Simulation summary

compound, symmetry, system, lab value, theory, remark, calculated minimum vertical band gap [eV]
SrMg2N2, P-3m1, "+1.6% biaxial strain in the (0001) plane, other dimensions held", -, DFT-r2SCAN, -, 2.247
tetragonal perovskite PbTiO3, -, +0.8% (001) biaxial strain, -, optB88-vdW, -, 2.040
w-BN, P63mc, -, "BN (hexagonal (h-BN), P63/mmc): smallest direct gap = 6.4 eV (film, 300 K, photocurrent spectroscopy)", GW (G0W0@PBE), -, 10.28
vacancy-ordered double perovskite Rb2PtCl6, -, in the Cs2PtCl6 lattice, -, HSE06@PBE, -, 3.389
rock salt BaTe, -, -, -, DFT-r2SCAN, -, 2.357
CdTe, -, +3% (001) biaxial strain, "unstrained CdTe (zincblende, F-43m): band gap = 1.49 eV (298 K, direct)", DFT-HSE06, -, 1.391
GaAlN2, R-3m, -1% biaxial strain in the (11-20) plane, -, PBE+D3, -, 2.912
Sn2GeSi, P-4m2, +2% axial strain in the [001] direction, -, DFT (LDA), doubtful: the gap is so narrow that the bands may be crossed or inverted, 0.220
InP, -, +1.5% (111) biaxial strain, "unstrained InP (cubic (-43m), F-43m): band gap = 1.35 eV", GW (G0W0@PBE), -, 0.919
MgZn2SSe2, I-4m2, -, -, HSE06@PBE, -, 2.971
TiNiGe half-Heusler, -, under 3 GPa pressure, -, GW (G0W0@PBE), -, 2.074
Zr2N2S, P-3m1, -, -, DFT (LDA), -, 1.550